Simulation summary

formula; space group; system; theory; volume per atom [A^3/atom]; measured
CuAuBi2Te6; Cm; +2.4% uniaxial strain along [001]; HSE; 33.8; -
ScAl2BN4; R3m; -; r²SCAN; 10.3; -
SiGeC2; P3m1; at 2 GPa; GGA-PBEsol; 11.0; -
Rb3BiAs6Se12; P-3; -; PET-OMat-S (machine-learned potential); 33.1; -
Z phase (NbCrN); -; +0.5% uniaxial deformation along [110]; r²SCAN; 11.1; unstrained NbCrN (P4/nmm): volume = 11.36 Å³/atom (diffraction)
V3Al; Pm-3n; +1% biaxial strain in the (001) plane; GGA-PBEsol; 13.4; -
PtCuGaMg intermetallic; F-43m; -; GGA-PBEsol; 14.4; -
Ni2AuSn4 intermetallic; R-3m; (11-20) plane strained biaxially by +2.4%; PET-MAD-S 1.6 (machine-learned potential); 20.2; -
ZrTi2Ta6 intermetallic; C2/m; -; HSE; 18.4; -
tin germanide SnGe5; Cm; -; GGA-PBEsol; 24.7; -
Pd4Ag5 intermetallic; Immm; -; GGA-PBEsol; 15.6; -
HfRhIn5 intermetallic; P4/mmm; at 2 gigapascals; DFT-LDA; 20.0; -
Ir7Pt intermetallic; Fmm2; +3% uniaxial deformation along [001]; GGA-PBEsol; 14.5; -
calcium palladium silver silicide CaPdAgSi2; I-4m2; -; GGA-PBEsol; 17.7; -
copper scandium manganese selenide CuSc4MnSe8; R3m; -; PET-OMat-S (machine-learned potential); 24.1; -
Co3CuIn2 intermetallic; P3m1; at 4.5 gigapascals; GGA-PBEsol; 13.8; -
titanium chromium boride Ti3CrB4; R-3m; -; r²SCAN; 10.8; -
Hf4C2AsSe; P-6m2; -1.5% biaxial strain in the (0001) plane; GGA-PBEsol; 15.2; -
strontium chromium niobium oxide Sr2CrNbO6; C2/m; magnetic moments reversed on every other (001) plane; GGA-PBEsol; 12.0; -
MnPt4Co5 intermetallic; P4/m; -; SevenNet-0 (machine-learned potential); 13.0; -
TaNbB3; Amm2; -; r²SCAN; 10.0; -
tungsten platinum selenide WPtSe4; C2/m; -; r²SCAN+rVV10; 21.8; -
calcium lanthanum nickel arsenide CaLaNi4As4; P4/mmm; -; GGA-PBEsol; 16.4; -
Hf4CAs; I41md; -; r²SCAN+rVV10; 19.5; -